First-principles data

Crystal & Space group & System & Functional & Result & lab value \\
\hline
AlB3N4 & P-4m2 & +3% biaxial strain in the (110) plane, other dimensions held & PBE0@PBE & computed band-gap energy 5.1 eV & - \\
PdCoSi4 & P4/mmm & +2.25% biaxial strain in the (001) plane & PBE & volume 15 Å³ per atom & - \\
AgAlSeS & I212121 & -3% biaxial strain in the (001) plane & PBEsol & energy relative to the unstrained structure 8.239 meV atom⁻¹; ⟨σ∥⟩ (tension positive) -1.959 GPa & - \\
IrPt2NiSi4 & Pm & (100) in-plane biaxial strain of +0.75% & PBE & first-shell Si bond distance (max.) 2.803 Å; perpendicular strain ε⊥ along the (100) normal -0.540 % & - \\
GaAl5N6 & P31m & - & mBJ & average electron effective mass 0.32 m₀ & - \\
barium titanium trisulfide & P4mm & - & HSE03 & computed min. direct gap 0.822 eV & BaTiS3 (quasi-1D hexagonal, P63cm): band gap 0.35 eV (polarised infrared transmission) \\
Al3PAsSb & P3m1 & - & PET-OMat-S (machine-learned potential) & ΔHf -0.4 eV atom⁻¹ & - \\
GeBi2Sb2Te7 & P-3m1 & -4.5% strain applied along the [11-20] axis & rev-vdW-DF2 & energy relative to the unstrained structure 11.81 meV atom⁻¹; uniaxial stress σ (positive in tension) -2.620 GPa & - \\